First-principles data

r2SCAN+rVV10 run on TaNiB (Cmcm), at 8 GPa finished: volume = 11 Å³/atom
DFT (r2SCAN) run on trigonal Al2Au6IrNi3 (P3m1) finished: volume = 16 Å³/atom
hybrid DFT (HSE06) run on tetragonal GeN4Sc2Zn (I-42m) finished: volume = 13 Å³/atom
DFT-PBEsol run on tetragonal Fe7Pd9 (I4/mmm), under biaxial strain of -0.5% in the (110) plane (remark: not the ground state) finished: volume = 13 Å³/atom
DFT (r2SCAN) run on cubic AuCu (Pm-3m), under biaxial strain of -2.4% in the (001) plane finished: volume = 15 Å³/atom; vs experiment: unstrained AuCu (P4/mmm): volume = 14.39 Å³/atom (diffraction)
r2SCAN+D3(BJ) run on urea phase IV (CH4N2O), under 2 GPa pressure finished: volume = 7 Å³/atom
BEEF-vdW run on tetragonal AgAuSn4 (I-4m2) finished: volume = 26 Å³/atom
hybrid DFT (HSE06) run on Mg2AgF5 (Cmcm), -2% biaxial strain in the (001) plane finished: volume = 12 Å³/atom
PET-OMat-S (machine-learned potential) run on chalcopyrite As2CdSn (I-42d) finished: volume = 30 Å³/atom
DFT (LDA) run on orthorhombic BiO4Sc (Cmmm), under biaxial strain of -0.5% in the (010) plane finished: volume = 12 Å³/atom
HSE06+D3 run on orthorhombic BrCN (Pmmn), under 1.5 GPa pressure finished: volume = 20 Å³/atom
MACE-MPA-0 (machine-learned potential) run on monoclinic GeIr4Si3Zr4 (Pm), -4.5% [100] uniaxial strain finished: volume = 16 Å³/atom
DFT (r2SCAN) run on HfVO4 (C2/m), +2.4% biaxial strain in the (001) plane finished: volume = 13 Å³/atom
MACE-MPA-0 (machine-learned potential) run on orthorhombic IrRu5 (Cmmm), under 12 GPa pressure finished: volume = 14 Å³/atom
DFT-PBEsol run on orthorhombic Al5Ir6Li (Cmmm) finished: volume = 13 Å³/atom
DFT-PBEsol run on AlB2-type B2Cr, under biaxial strain of +3% in the (0001) plane finished: volume = 8 Å³/atom; vs experiment: unstrained B2Cr (P6/mmm): volume = 7.82 Å³/atom (diffraction)
DFT-PBEsol run on Ta3Sb (Pm-3n) finished: volume = 18 Å³/atom; vs experiment: volume = 18.24 Å³/atom (diffraction)
r2SCAN+D3(BJ) run on orthorhombic CF3I (Cmc21), under biaxial strain of +0.75% in the (010) plane finished: volume = 20 Å³/atom
vdW-DF-cx run on orthorhombic CSe2 (Pnma) finished: volume = 31 Å³/atom
r2SCAN+D3(BJ) run on monoclinic C6H7NTe3 (P21/m) finished: volume = 15 Å³/atom
DFT (r2SCAN) run on cubic perovskite Cl3CsPb, under biaxial strain of +0.5% in the (001) plane finished: volume = 37 Å³/atom; vs experiment: unstrained Cl3CsPb (Pm-3m): volume = 35.22 Å³/atom (diffraction)
hybrid DFT (HSE06) run on orthorhombic Ni2Sc7Te2 (Imm2), -1.5% [100] uniaxial strain finished: volume = 21 Å³/atom
hybrid DFT (HSE06) run on monoclinic Mo8NbW2 (C2/m), under biaxial strain of -2.4% in the (010) plane finished: volume = 15 Å³/atom
DFT (LDA) run on monoclinic Ag3BaO6Pb2 (C2/m) finished: volume = 15 Å³/atom